DFT results

NbInS₄ in Cmmm by PBE -> atomic volume 23 Å³ per atom
AlGa₂P₂As in P3m1 by PET-MAD-S 1.6 (machine-learned potential) -> atomic volume 21 Å³ per atom
HfSi₅C₅Sn in P3m1, at 15 GPa by PET-OMat-S (machine-learned potential) -> atomic volume 12 Å³ per atom
dhcp copper by PBEsol -> atomic volume 11 Å³ per atom; vs experimental value: Cu (Fm-3m): volume 11.81 Å³/atom (diffraction)
Si3CSn2 in P3m1, +4.5% biaxial strain in the (0001) plane by rev-vdW-DF2 -> atomic volume 23 Å³ per atom
Hg2Nb2O7 in Fd-3m, -0.5% biaxial strain in the (001) plane by MACE-MPA-0 (machine-learned potential) -> atomic volume 14 Å³ per atom
La2ZrTiO7 in Cmc21, -2% uniaxial strain along [100] by PBEsol -> atomic volume 13 Å³ per atom
zinc-blende indium phosphide, -2% uniaxial strain along [110] by GFN1-xTB (tight binding) -> atomic volume 26 Å³ per atom; vs experimental value: unstrained InP (F-43m): volume 25.03 Å³/atom (diffraction)
Ge₃C₂S₂ in P3, +2% biaxial strain in the (0001) plane by r2SCAN -> atomic volume 20 Å³ per atom
NaCu3HfSe4 in P-43m by MACE-MPA-0 (machine-learned potential) -> atomic volume 24 Å³ per atom
ordered SrZr₀.₅Ti₀.₅O₃ in P4mm by r2SCAN+rVV10 -> atomic volume 13 Å³ per atom
AgCu2Sn in R3m by SevenNet-l3i5 (machine-learned potential) -> atomic volume 16 Å³ per atom
Li2MnCoP2 in P-4m2, -0.5% biaxial strain in the (001) plane by MACE-MPA-0 (machine-learned potential) -> atomic volume 13 Å³ per atom
Heusler Ni2MnSn in Fm-3m, -2.25% biaxial strain in the (111) plane by PBEsol -> atomic volume 13 Å³ per atom; vs experimental value: unstrained Ni2MnSn (Fm-3m): volume 13.85 Å³/atom (diffraction)
magnesium germanium arsenide (MgGeAs₂) in Pna2₁ by r2SCAN+D3(BJ) -> atomic volume 24 Å³ per atom
ordered IrAuGa₁.₅Al₁.₅ in Pm, +1.6% uniaxial strain along [001] by PET-MAD-S 1.6 (machine-learned potential) -> atomic volume 17 Å³ per atom
TaNb₂TiO₈ in Pm, -0.8% biaxial strain in the (010) plane by SevenNet-l3i5 (machine-learned potential) -> atomic volume 12 Å³ per atom
LuYSi₂O₇ in C2, +0.8% biaxial strain in the (001) plane by PBE -> atomic volume 13 Å³ per atom
GeSi₂N₄ in P2₁/m, +2.4% uniaxial strain along [001] by GFN1-xTB (tight binding) -> atomic volume 12 Å³ per atom
Cu₅Li₃ in P3m1 by PBEsol -> atomic volume 12 Å³ per atom
VNbO₄ in P2/m by PET-OMat-S (machine-learned potential) (remark: not the ground state) -> atomic volume 12 Å³ per atom
diamond-cubic Ge in Fd-3m by PBEsol -> atomic volume 23 Å³ per atom; vs experimental value: volume 22.64 Å³/atom (298 K, diffraction)
ZnCoPb₂S₄ in P4/mmm, at 1 GPa by PET-OMat-S (machine-learned potential) -> atomic volume 25 Å³ per atom
Al₃Co₂ in R3̄m by PBEsol -> atomic volume 13 Å³ per atom